* rhombohedral MnHfBr6 [R-3, #148]: WC (remark: doubtful) hole effective mass (harmonic mean over directions) 1.174 m₀
* triclinic ordered CdSi0.5Ge0.5P0.5Sb0.5As [P1, #1]: LDA hole effective mass (harmonic mean over directions) 0.076 m₀, maximum zone-centre vibrational frequency of the computational cell 440.3 cm-1
* tetragonal ordered Ru3ZnSi1.5Ge0.5 [I4mm, #107]: PBEsol (remark: doubtful: the cell and its end members may not have kept one structure) mixing energy relative to Ru3ZnSi2 and Ru3ZnGe2 in the P4/mmm structure 8.824 meV per atom
* TaZr2MoP4 [Pmm2], on the lattice of TaNb2MoP4: PBEsol electron-phonon mass enhancement parameter λ 0.551, 300 K electron mean free path 2.857 nm
* BeMg3Te4 [Cm], -1% uniaxial strain along [010]: SCAN+rVV10 calculated smallest direct gap 2.746 eV
* rhombohedral CaZrN2 [R-3m, #166], at 8 GPa: WC min. optical phonon freq. at Γ (imag. as negative) 172.1 cm-1
* B4As3P [P-43m]: LDA E_f -0.13 eV per atom
* orthorhombic W5Cu [Cmmm, #65]: r2SCAN E_f 0.32 eV per atom
* rhombohedral ordered Ba0.25Ca0.75Sn2 [R32, #155]: HSE06 calculated band gap 0.00 eV
* H2GaCl5 [P1]: r2SCAN+D3(BJ) E_f -0.97 eV per atom
* monoclinic NbW2CN2 [Cm, #8]: r2SCAN+D3(BJ)-ATM density of states within about 0.2 eV of the Fermi energy 0.301 states/eV per atom, orientationally averaged unscreened plasma frequency 4.619 eV, ⟨ρλ⟩ (orientational average) 12.49 10⁻¹⁶ Ω m²
* orthorhombic LaAgPt2Tl2 [Cccm, #66]: r2SCAN atomic volume 22.3 Å^3/atom
* monoclinic Zr2TiS3H3Cl3 [Cm, #8]: r2SCAN+D3(BJ) (remark: without LO-TO splitting) highest phonon wavenumber at q = 0 (without LO–TO splitting) 1421 cm-1
* tetragonal NbMoW2 [P4/mmm, #123]: LDA density of states within about 0.4 eV of the Fermi energy 0.452 states/eV per atom
* rhombohedral ordered InP0.75Sb0.25 [R3m, #160]: LC-ωPBE calculated smallest direct gap 4.103 eV
* monoclinic InSbSeTe2 [C2/m, #12], uniaxial [010] strain of +3%, laterally clamped: rVV10 mean nearest-neighbour (NN) spacing 2.906 Å, shortest Se–neighbor distance in the first coordination shell 2.838 Å, longest Se–neighbour distance in the first coordination sphere 3.304 Å
* tetragonal Ba2Li [I4/mcm, #140], keeping the Ba2Zn lattice: PBEsol density of states within about 0.2 eV of the Fermi energy 1.457 states/eV per atom, orientationally averaged unscreened plasma frequency 2.585 eV, ħω_p,ab 2.428 eV, free-carrier plasma energy in the c direction 2.873 eV, ⟨ρλ⟩ (orientational average) 19.02 10⁻¹⁶ Ω m², (ρλ)_ab 21.45 10⁻¹⁶ Ω m²
* hexagonal Nb4Au3 [P6/mmm, #191], keeping the Nb4Cu3 lattice: AM05 (remark: doubtful) density of states within about 0.2 eV of the Fermi energy 0.743 states/eV per atom
* rhombohedral ordered TiPtGe0.5Si0.5 [R3m, #160], -2.25% uniaxial deformation along [0001]: PBEsol strain energy 6.494 meV per atom, axial stress under uniaxial loading (tensile positive) -5.370 GPa
* rhombohedral ordered Ge0.625Sn0.375 [R3m, #160]: HSE06 density of states within about 0.2 eV of the Fermi energy 0.034 states/eV per atom
* monoclinic barium carbonate (BaCO3) [C2/m, #12]: vdW-DF-cx (remark: doubtful: it includes the strain energy of another functional's geometry) E_f -2.37 eV per atom; vs lab value: BaCO3 (Pnma): formation enthalpy -1213 kJ/mol (298 K)
* hexagonal LiNbTe2 [P6_3/mmc, #194]: PET-OMat-S (machine-learned potential) elastic stiffness c44 32.61 GPa, Hill-averaged Poisson ratio 0.235, polycrystalline longitudinal sound velocity 3.786 km s⁻¹, S-wave velocity of the polycrystalline material 2.227 km s⁻¹, Debye temperature from elastic wave velocities 257.7 K
* tetragonal ZrOS [P4/nmm]: PBEsol min. optical phonon freq. at Γ (imag. as negative) 168.9 cm-1, lattice thermal conductivity (κxx + κyy + κzz)/3 at 300 K 18.90 W/m·K, κph(300 K) perpendicular to the c axis 21.38 W/m·K, phonon thermal conductivity along the c-axis at 300 K 13.93 W/m·K, isotopically pure lattice thermal conductivity κ_pure at 300 K, averaged over x, y and z 19.54 W/m·K
* trigonal Li2GeSTe2 [P3m1, #156]: M06-SX calculated band gap 0.00 eV
* Sc4Ga3N7 [R3m]: HSE12s average electron effective mass 0.46 m₀
* hexagonal Mg3CuAl3Ge2 [P-62m, #189]: revTPSS atomic volume 17.0 Å^3/atom
* InAl4As3Bi2 [Imm2]: TASK average electron effective mass 0.10 m₀
* orthorhombic perovskite yttrium scandate: HSE06 calculated band gap 6.34 eV; vs lab value: YScO3 (amorphous): band gap 6.0 eV (film)
* rhombohedral ordered Hg0.2Zn0.8S0.2Se0.8 [R3m, #160], +1% isotropic strain within the (10-10) plane: CAM-B3LYP calculated smallest direct gap 3.526 eV, strain energy 1.711 meV per atom, mean in-plane stress σ∥ (positive = tensile) 1.146 GPa
* tetragonal FeIr2Rh [I-4m2, #119]: mBEEF density of states within about 0.2 eV of the Fermi energy 0.714 states/eV per atom, mean carrier speed at the Fermi energy 4.022 10⁵ m/s, spin polarisation of the electronic states near the Fermi level 12.87 %, largest on-site spin moment 3.142 μB
* orthorhombic copper germanate [Pmma, #51], -1.5% uniaxial deformation along [010]: rVV10 (remark: not the ground state; doubtful: the gap is so narrow that the bands may be crossed or inverted) calculated band gap 0.08 eV; vs lab value: unstrained CuGeO3 (Pmma): optical gap 3.5 eV (roughly, at an unstated temperature, from the absorption edge)
* rhombohedral ordered Sn0.25Ge0.75 [R-3m, #166], +1% uniaxial deformation along [11-20]: GFN1-xTB (tight binding) atomic volume 26.4 Å^3/atom